Simulation summary

| formula | space group | theory | MLIP-relaxed volume (no DFT relaxation) [Å³ per atom] | MLIP formation energy (MLIP-relaxed structure, no DFT relaxation) [eV per atom] | ML-potential decomposition energy (negative if stable, structure relaxed by the potential and not by DFT) [meV/atom] | expt. |
|---|---|---|---|---|---|---|
| Li5SbTe | I41md, No. 109 | a learned potential, on a structure that the potential relaxed and DFT didn't | 19.54 | -0.920 | 23 | - |
| Ga2Se3 | C2/c | a learned potential, on a structure that the potential relaxed and DFT didn't | 24.87 | -0.688 | 60 | Ga2Se3 (Cc): volume = 24.56 Å³/atom (diffraction); Ga2Se3 (cubic, F-43m): formation enthalpy = -408.8 kJ/mol (298 K) |
| Ir5Ta2Si | Cmcm, No. 63 | a learned potential, on a structure that the potential relaxed and DFT didn't | 14.77 | -0.420 | 313 | - |
| RhLa2Se | R-3m, No. 166 | a learned potential, on a structure that the potential relaxed and DFT didn't | 27.07 | -1.400 | 70 | - |
| PbFeRh2 | Fm-3m, No. 225 | a learned potential, on a structure that the potential relaxed and DFT didn't | 15.41 | -0.017 | 102 | - |
| lanthanum orthoantimonate | P21/c, No. 14 | a learned potential, on a structure that the potential relaxed and DFT didn't | 14.49 | -2.546 | 134 | - |
| In5Pd7 | P2/m, No. 10 | a learned potential, on a structure that the potential relaxed and DFT didn't | 16.52 | -0.617 | 18 | - |
| ZnHfGe2 | I4/mmm, No. 139 | a learned potential, on a structure that the potential relaxed and DFT didn't | 16.75 | -0.251 | 153 | - |
| La2CoSb3 | P-1 | a learned potential, on a structure that the potential relaxed and DFT didn't | 27.48 | -0.931 | 95 | - |
| PtCa | Cmcm, No. 63 | a learned potential, on a structure that the potential relaxed and DFT didn't | 22.56 | -0.722 | 71 | - |
| bismuth diselenide | C2/m, No. 12 | a learned potential, on a structure that the potential relaxed and DFT didn't | 27.28 | -0.259 | 7 | - |
| Sc3B4C | Cmcm, No. 63 | a learned potential, on a structure that the potential relaxed and DFT didn't | 10.17 | -0.742 | 79 | - |
| Ta4Al3 | P6/mmm | a learned potential, on a structure that the potential relaxed and DFT didn't | 16.48 | -0.229 | 57 | - |
| InPd5CoS2 | I-4m2, No. 119 | a learned potential, on a structure that the potential relaxed and DFT didn't | 15.56 | -0.403 | 65 | - |
| Sc3BiTe6 | P-1, No. 2 | a learned potential, on a structure that the potential relaxed and DFT didn't | 30.88 | -1.073 | 33 | - |
| Zr2CN4 | P-3m1, No. 164 | a learned potential, on a structure that the potential relaxed and DFT didn't | 12.39 | -1.138 | -1 | - |
| ReCuN2 | P63/mmc, No. 194 | a learned potential, on a structure that the potential relaxed and DFT didn't | 9.91 | 0.280 | 304 | - |
| AlTiO3 | R-3 | a learned potential, on a structure that the potential relaxed and DFT didn't | 9.49 | -3.237 | 81 | - |
| iron monoaluminide | P213, No. 198 | a learned potential, on a structure that the potential relaxed and DFT didn't | 12.84 | -0.179 | 76 | FeAl (Pm-3m): volume = 12.32 Å³/atom (diffraction); FeAl (Pm-3m): formation enthalpy = -50 kJ/mol (thermochemical measurement) |
| Sn8Hg | R-3m, No. 166 | a learned potential, on a structure that the potential relaxed and DFT didn't | 35.28 | 0.052 | 52 | - |